Calculated properties

formula & space group & case & experimental value & method & remark & calculated bandgap energy [eV] \\
\hline
Pt5NiGeSi2 & Amm2 & (010) surface, 11.5 Å film & - & DFT-r2SCAN & - & 0.0 \\
Ca$_{5}$LaN$_{4}$ & C2/m & - & - & r²SCAN+SOC & - & 0.0 \\
(001) ZrFe$_{4}$Si$_{2}$ surface & P4$_{2}$/mnm & thickness t = 5.5 Å & - & DFT-HSE06 & - & 0.0 \\
(10$\bar{1}$0) ZrCoC surface & P$\bar{6}$2m & thickness t = 5.1 Å & - & DFT-PBEsol & - & 0.0 \\
(110) ordered PdIn$_{0.75}$Al$_{0.25}$ surface & P4/mmm & thickness t = 8.9 Å & - & HSE12 & - & 0.0 \\
(10$\bar{1}$0) Ti$_{3}$Pd$_{3}$Ge$_{2}$Si surface & P$\bar{6}$2m & thickness t = 11.3 Å & - & DFT-PBEsol & - & 0.0 \\
(100) Cs$_{2}$AuMnBr$_{6}$ surface & I4/mmm & thickness t = 15.4 Å & - & DFT-HSE06 & - & 1.5 \\
ordered SnSe$_{1.5}$Te$_{0.5}$ & Pm & 2D slab, 2-layer slab & - & optB88-vdW & - & 0.0 \\
(010) MgTe$_{2}$ surface & Pnnm & thickness t = 14.1 Å & - & DFT (LDA) & - & 0.6 \\
LiVOsPb & F$\bar{4}$3m & - & - & SOGGA & - & 0.2 \\
CoMnS$_{3}$ & P2$_{1}$/m & - & - & DFT-HSE06 & - & 0.0 \\
Sr$_{2}$Cu$_{2}$BiSb & C2/m & - & - & DFT-HSE06 & - & 0.4 \\
Ca2Cu3Zn & P63/mmc & - & - & DFT-HSE06 & - & 0.0 \\
Ni2SnSb & Pbcm & (100) surface, 7.9 Å film & - & PBEsol+DMFT & - & 0.0 \\
(100) ordered In$_{0.4}$Ga$_{0.6}$Sb surface & I$\bar{4}$m2 & thickness t = 8.9 Å & bulk In0.4Ga0.6Sb (alloy, F-43m): band gap 0.4 eV (polycrystal, 300 K, electrical and optical) & DFT-HSE06 & - & 1.0 \\
ordered AuBr$_{0.5}$I$_{0.5}$ & P4$_{2}$cm & 2D slab, 2-layer slab & - & HISS & - & 2.5 \\
CaRuNiGa$_{2}$ & I$\bar{4}$m2 & - & - & DFT-HSE06 & - & 0.0 \\
(10$\bar{1}$0) Y$_{6}$RuSb$_{2}$ surface & P$\bar{6}$2m & thickness t = 7.0 Å & - & DFT-HSE06 & - & 0.0 \\
SrPd2Al & R-3m & (10-10) surface, 10.0 Å film & - & DFT-HSE06 & - & 0.0 \\
(100) MgLa$_{2}$Y surface & I$\bar{4}$m2 & thickness t = 9.9 Å & - & HISS & - & 0.0 \\
(010) Ga$_{3}$P$_{2}$As surface & Cc & thickness t = 17.5 Å & - & HISS & - & 1.9 \\
UB$_{2}$O$_{6}$ & C2/c & - & - & HSE12s & - & 5.4 \\
(0001) CaMg$_{3}$Cu$_{3}$ surface & P6$_{3}$/m & thickness t = 8.4 Å & - & HSE03 & - & 0.0 \\
RbAlBiH & P3m1 & - & - & DFT-HSE06 & - & 1.2 \\
Sr$_{8}$BiSb$_{3}$O$_{2}$ & Amm2 & - & - & M06-SX & doubtful: a reported test of magnetic order or of stability may not show what is said of it & 1.6 \\
(010) TiRuSi surface & Pnma & thickness t = 5.9 Å & - & DFT-HSE06 & - & 0.0 \\
As$_{3}$Se$_{2}$SCl$_{3}$ & R3 & - & - & PBEsol+D3 & - & 1.1 \\
ZrTiS$_{2}$Se$_{2}$ & - & 2D slab & - & DFT-r2SCAN & doubtful: the gap is so narrow that the bands may be crossed or inverted & 0.1 \\
(100) FrCuO surface & Cmcm & thickness t = 6.1 Å & - & r²SCAN+D4 & - & 0.8 \\
Ba4AsBr5 & Immm & (100) surface, 9.7 Å film & - & DFT (LDA) & - & 1.4 \\
V4MoMn5 & P4/mmm & (110) surface, 4.0 Å film & - & HISS & - & 0.0 \\
monoclinic HfO2 & P21/c & (100) surface, 10.0 Å film & bulk HfO2 (P21/c): band gap 5.9 eV & r²SCAN+SOC & - & 4.2 \\